When Sr$_{3}$YBi$_{3}$ (P2$_{1}$3) (temperature: 300) is calculated with r2SCAN+rVV10, the lattice thermal conductivity in its best direction at 300 K by the Boltzmann equation in r2SCAN is 0.94 W/(m K), the mean lattice thermal conductivity with one isotope of each element at 300 K by the Boltzmann equation in r2SCAN is 0.94 W/(m K), the share of the heat-carrying phonons' scattering that is by four-phonon collisions at 300 K by the Boltzmann equation in r2SCAN is 8.5 %, the free path beyond which half of the heat is carried at 300 K by the Boltzmann equation in r2SCAN is 16.5 nm, the lattice thermal conductivity along a at 300 K by the Boltzmann equation in r2SCAN is 0.94 W/(m K) and the lattice thermal conductivity along b at 300 K by the Boltzmann equation in r2SCAN is 0.94 W/(m K).

We ran DFT (r2SCAN) on Sc$_{2}$SiS (I4$_{1}$/amd) and found that its density is 3.25 g/cm³, its energy above competing phases is 62 meV/atom, its cohesive energy is 5.36 eV/atom and its states at Fermi level is 0.18 per eV per atom.

We ran hybrid DFT (HSE06) on CdIr$_{2}$Se$_{4}$ (Fd$\bar{3}$m) (temperature: 300, grain: 50) and found that its lattice thermal conductivity along c at 300 K by the Boltzmann equation in HSE06 is 18.78 W/(m K) and its share of the lattice thermal conductivity in HSE06 at 300 K that is left in grains of 50 nm is 25 %.

When Sr$_{3}$MgGe$_{2}$O$_{8}$ (C2/c) is calculated with DFT (r2SCAN), the net magnetic moment is 0.00 μB/atom.

When LiMnCu$_{6}$ (Fm$\bar{3}$m) is calculated with DFT (r2SCAN), the shear modulus is 50 GPa and the Young's modulus is 133 GPa.

We ran r2SCAN+U on RbCrTiV$_{2}$O$_{8}$ (Cm) and found that its shear modulus is 66 GPa and its Young's modulus is 173 GPa.

We ran HSE06 with spin-orbit coupling where it matters, at 300 K on Ge$_{3}$N$_{4}$ (I$\bar{4}$3d) and found that its density-of-states mass of the electrons in HSE06 is 0.24 mₑ.

When a (011)-oriented SOF$_{2}$ surface (P2$_{1}$/c) is calculated with r2SCAN+rVV10, the surface energy is 0.15 J/m2.

When Tb2Hf2O7 (Fd-3m) is calculated with hybrid DFT (HSE06) (remark: 4f levels left out), the theoretical band gap is 4.80 eV.

We ran DFT (r2SCAN) on LiCaPbInSe$_{4}$ (Imma) and found that its formation energy is -1.19 eV/atom.

We ran DFT (r2SCAN) on L12 Pt$_{3}$Ga and found that its volume is 14.9 Å³/atom. Experiment gives Pt3Ga (P4/mbm) a volume of 14.76 Å³/atom (diffraction).

When MgIr2Se2S2 (Imma) (temperature: 300) is calculated with Boltzmann equation in PET-MAD, on a structure that the potential relaxed and DFT didn't, the share of the lattice thermal conductivity that is tunnelling between modes at 300 K by the Boltzmann equation in a learned potential is 0.61 %, the share of the heat-carrying phonons' scattering that is by four-phonon collisions at 300 K by the Boltzmann equation in a learned potential is 3.0 %, the free path beyond which half of the heat is carried at 300 K by the Boltzmann equation in a learned potential is 202.7 nm, the lattice thermal conductivity along a at 300 K by the Boltzmann equation in a learned potential is 18.52 W/(m K), the lattice thermal conductivity along b at 300 K by the Boltzmann equation in a learned potential is 16.39 W/(m K) and the lattice thermal conductivity along c at 300 K by the Boltzmann equation in a learned potential is 16.28 W/(m K).

We ran anisotropic Eliashberg theory in r2SCAN on Ti$_{4}$N$_{3}$ (I4/mmm) and found that its superconducting temperature by anisotropic Eliashberg theory in r2SCAN is 4.4 K.

We ran DFT-PBEsol on BeGaBO4 (R3) (temperature: 300) and found that its lattice thermal conductivity along c at 300 K by the Boltzmann equation in PBEsol is 23.94 W/(m K).

We ran r2SCAN+rVV10 on Be$_{2}$PH (Pmc2$_{1}$) and found that its theoretical band gap is 2.56 eV.

We ran DFT (r2SCAN) on the (111) surface of TaNbZn4Ga2 (P4/mmm) and found that its work function is 4.35 eV.

We ran HSEsol on CsLiZrS3 (Cmcm) and found that its static dielectric constant is 32.9.

We ran hybrid DFT (HSE06) on ZnMnS$_{2}$ (Pmc2$_{1}$) and found that its net magnetic moment is 0.00 μB/atom.

We ran DFT (r2SCAN) on Cs$_{2}$PbGe (I$\bar{4}$2d) and found that its lattice thermal conductivity along a at 300 K by the Boltzmann equation in r2SCAN is 0.20 W/(m K), its lattice thermal conductivity along b at 300 K by the Boltzmann equation in r2SCAN is 0.20 W/(m K), its lattice thermal conductivity along c at 300 K by the Boltzmann equation in r2SCAN is 0.18 W/(m K), its free path beyond which half of the heat is carried at 300 K by the Boltzmann equation in r2SCAN is 13.3 nm, its mean lattice thermal conductivity with one isotope of each element at 300 K by the Boltzmann equation in r2SCAN is 0.19 W/(m K) and its share of the heat-carrying phonons' scattering that is by four-phonon collisions at 300 K by the Boltzmann equation in r2SCAN is 10.0 %.

We ran DFT (r2SCAN) on W$_{5}$NiIr$_{4}$ (Pmma) and found that its net magnetic moment is 0.00 μB/atom.

We ran r2SCAN+rVV10 on Ag$_{3}$Sn (Pm$\bar{3}$m) and found that its plasma frequency along a is 8.22 eV, its plasma frequency along b is 8.22 eV, its plasma frequency along c is 8.22 eV and its highest plasma frequency of any direction is 8.22 eV.

When ordered Ga$_{0.25}$Al$_{0.75}$As (P$\bar{4}$m2) is calculated with DFT (r2SCAN), the shear modulus is 46 GPa and the Young's modulus is 114 GPa.

When MoFeGe (F-43m) is calculated with r2SCAN+rVV10, the net magnetic moment is 0.00 μB/atom.

We ran DFT (r2SCAN) on Co$_{6}$Al$_{5}$Si (Cmmm) and found that its formation energy is -0.54 eV/atom.